{"formula": "V5W4", "sg": "P-3m1", "xc": "mBEEF", "volume per atom [Å^3/atom]": 14.0}
{"formula": "La2AsSe", "sg": "#123", "xc": "DFT-PBEsol", "volume per atom [Å^3/atom]": 27.9}
{"formula": "In4N2PAs", "sg": "#121", "xc": "PET-OMat-S (machine-learned potential)", "volume per atom [Å^3/atom]": 21.5}
{"formula": "BaBi2S2O4", "sg": "#5", "xc": "DFT-r2SCAN", "volume per atom [Å^3/atom]": 20.5}
{"formula": "YTaO4", "sg": "#12", "experiment": "YTaO4 (P2/c): volume 12.25 Å³/atom (diffraction)", "xc": "DFT-r2SCAN", "volume per atom [Å^3/atom]": 15.2}
{"formula": "TaNb2C2", "sg": "#166", "xc": "DFT-PBEsol", "volume per atom [Å^3/atom]": 12.6}
{"formula": "Co2C", "sg": "#58", "case": "-2.25% biaxial strain parallel to (001)", "experiment": "unstrained Co2C (Pnnm): volume 9.38 Å³/atom (diffraction)", "xc": "DFT-HSE06", "volume per atom [Å^3/atom]": 8.4}
{"formula": "HgSc4Sb4S", "sg": "#160", "xc": "DFT-r2SCAN", "volume per atom [Å^3/atom]": 33.9}
{"formula": "Ni6SnAs", "sg": "#123", "xc": "rev-vdW-DF2", "volume per atom [Å^3/atom]": 12.1}
{"formula": "Ta5Cr", "sg": "#164", "xc": "SevenNet-0 (machine-learned potential)", "volume per atom [Å^3/atom]": 17.3}
{"formula": "Zn2SSe", "sg": "C2", "xc": "Stillinger-Weber (force field)", "volume per atom [Å^3/atom]": 21.5}
{"formula": "LiYF4", "sg": "#123", "experiment": "LiYF4 (I41/a): volume 11.93 Å³/atom (diffraction)", "xc": "DFT (LDA)", "volume per atom [Å^3/atom]": 11.3}